Calculated properties

r2SCAN predicts that MoWO6 in Pc, #7 has a formation enthalpy of -2.19 eV per atom.
r2SCAN+rVV10 gives As2TeS2 in C2 a formation enthalpy of -0.11 eV per atom.
r2SCAN gives Cu3MnMg2Sb3 in Imm2, #44 a formation enthalpy of -0.27 eV per atom.
r2SCAN predicts that SnBiSbO6 in P312, #149 has a formation enthalpy of -1.60 eV per atom.
HSE06+D3 predicts that Cd5MgBa3As6 in P31m, #157 has a formation enthalpy of -0.84 eV per atom.
r2SCAN+U predicts that V2ThSrO8 in P21/c, #14 has a formation enthalpy of -3.14 eV per atom.
r2SCAN predicts that SnZnP2 in P-4m2, #115 has a formation enthalpy of -0.27 eV per atom. Experiment gives SnZnP2 (I-42d) a formation enthalpy of -86.6 kJ/mol.
r2SCAN+U predicts that fingerite (V6Cu11O26) has a formation enthalpy of -1.56 eV per atom.
vdW-DF3-opt2 gives Pt3TeSe3 in R3m, #160 a formation enthalpy of -0.33 eV per atom.
r2SCANh predicts that TiHf2O6 in Pca21, #29 has a formation enthalpy of -3.65 eV per atom.
HSEsol predicts that LaSbSiO6 in P-6c2 has a formation enthalpy of -2.66 eV per atom.
r2SCAN predicts that Zn2Te3O8 in C2/c has a formation enthalpy of -1.28 eV per atom. Measurements on Zn2Te3O8 (C2/c) find a formation enthalpy of -1722 kJ/mol (powder, 298.15 K, acid-solution calorimetry in 5 N HCl).